| formula | symmetry | system | theory | remark | result | experiment |
|---|---|---|---|---|---|---|
| B20 rhodium silicide(201) surface | P213 | - | r2SCAN meta-GGA | - | work function 4.89 eV | - |
| Al3 Ba1 Ir1 | Imma | - | r2SCAN+rVV10 | - | formation energy -0.62 eV/atom | - |
| Al3 B2 Fe5 | P4/mbm | - | r2SCAN meta-GGA | - | density 5.90 g/cm³; energy above competing phases 114 meV/atom; cohesive energy 4.81 eV/atom; states at Fermi level 0.43 per eV per atom | - |
| ErPtP | P-6m2 | - | r2SCAN meta-GGA | 4f levels left out | theoretical band gap 0.00 eV | - |
| Ag2ZnSnTe4 | I-4 | - | HSE06+D3 | - | theoretical least direct gap 1.01 eV; theoretical band gap with spin-orbit coupling 0.78 eV; density 6.17 g/cm³; energy above competing phases 42 meV/atom | - |
| ordered Mg0.5Hg0.5S | I-42d | - | r2SCAN+rVV10 | - | density 5.01 g/cm³; energy above competing phases 55 meV/atom; cohesive energy 3.09 eV/atom | - |
| zircon-type titanium orthosilicate | - | no spin | r2SCAN meta-GGA | - | volume 9.7 Å³/atom | - |
| In2Ti2O7 | Fd-3m | - | r2SCAN meta-GGA | - | density 5.91 g/cm³; energy above competing phases 111 meV/atom; cohesive energy 5.64 eV/atom | - |
| Al1 Ga1 Te3 | Cc | - | r2SCAN+rVV10 | - | volume 31.5 Å³/atom | - |
| S2 Sc3 | R-3m | - | r2SCAN meta-GGA | - | volume 19.6 Å³/atom | - |
| Cd3 Zr2 | I4/mmm | - | r2SCAN meta-GGA | - | density 8.07 g/cm³; energy above competing phases 2 meV/atom; cohesive energy 3.06 eV/atom; states at Fermi level 0.53 per eV per atom | - |
| Cu1 S1 Ti3 | Cmcm | - | r2SCAN meta-GGA | - | bulk modulus 127 GPa | - |
| Cu1 Na3 O2 | P42/mnm | neutral O-site vacancy, O-rich | r2SCAN meta-GGA | - | formation energy 4.63 eV | - |
| MoN2 (molybdenum dinitride) | P-6m2 | Po substitutional on N | r2SCAN, against HSE06's band edges | - | defect's donor level, below the conduction-band bottom 0.15 eV; defect's deepest level, from the nearer band edge 0.15 eV | - |
| Al2Te3 (aluminum telluride) | Cc | - | r2SCAN meta-GGA | - | shear modulus 18 GPa; Young's modulus 43 GPa | - |
| O3-NaScO2 | - | - | r2SCAN+rVV10 | - | bulk modulus 118 GPa | - |
| trirutile Cr2WO6 | - | - | HSE06 hybrid DFT | - | theoretical least direct gap 3.05 eV; theoretical band gap with spin-orbit coupling 2.79 eV | - |
| Be1 Te3 Zn2 | Cc | - | HSE06 hybrid DFT | - | theoretical least direct gap 2.89 eV; theoretical band gap with spin-orbit coupling 2.51 eV | - |
| Cs2 Se4 Si1 | C2/m | - | r2SCAN+rVV10 | - | volume 35.0 Å³/atom | volume 35.12 Å³/atom (298 K, diffraction) |
| SrGaP | Pnma | - | r2SCAN meta-GGA | - | bulk modulus 43 GPa | - |
| Ge2 Ni2 Th1(105) surface | I4/mmm | no spin | r2SCAN meta-GGA | - | surface energy 1.36 J/m2 | - |
| Na2W2O7 (sodium ditungstate) | Cmc21 | - | HSE06 hybrid DFT | - | theoretical least direct gap 3.92 eV; density 6.26 g/cm³; energy above competing phases 25 meV/atom | - |
| Ge1 Sb1 Se3 | P-31m | - | HSE06+D3 | - | theoretical least direct gap 0.38 eV; theoretical band gap with spin-orbit coupling 0.30 eV; density 5.65 g/cm³; energy above competing phases 26 meV/atom | - |
| Cu3 Tb1 Te3 | R-3 | - | r2SCAN+rVV10 | - | formation energy -0.60 eV/atom | - |
| B1 Hf4 N3 | C2/m | - | r2SCAN meta-GGA | - | formation energy -1.65 eV/atom | - |
| Nd2Ir2O7 | Fd-3m | species: O2 | r2SCAN meta-GGA | - | energy to give off O2 2.85 eV per molecule; mass that the first step gives off as O2 4.5 % | - |
| O5 Pb3 Ti1 | P21 | - | r2SCAN meta-GGA | - | depth of the self-trapped hole's level 1.01 eV; hole self-trapping energy 0.24 eV; depth of the level of a hole self-trapped on O 0.00 eV | - |
| Al1 O3 V1 | R-3 | start: r²SCAN | G0W0@r2SCAN | - | band gap by G0W0 from r2SCAN 1.58 eV; least direct gap within one spin by G0W0 from r2SCAN 1.61 eV; splitting of the conduction edge between the spins by G0W0 from r2SCAN 0.00 eV; splitting of the valence edge between the spins by G0W0 from r2SCAN 0.00 eV | - |
| N5 Sc4 Zr1 | I4/m | - | r2SCAN meta-GGA | - | net magnetic moment 0.00 μB/atom | - |
| Cd2 In1 Ni1 | P63/mmc | - | r2SCAN+rVV10 | - | formation energy -0.06 eV/atom | - |
| Cu2 Mg1 Pb1 Se4 | I-4 | - | r2SCAN meta-GGA | - | density 5.64 g/cm³; energy above competing phases 87 meV/atom; cohesive energy 3.36 eV/atom; states at Fermi level 0.21 per eV per atom | - |
| Ba2 Bi2 O5(100) surface | P21/c | - | the study of adsorption in HSE06+D4 (starting from r2SCAN's structures) | - | adsorption energy of NH3 by HSE06+D4 -0.60 eV | - |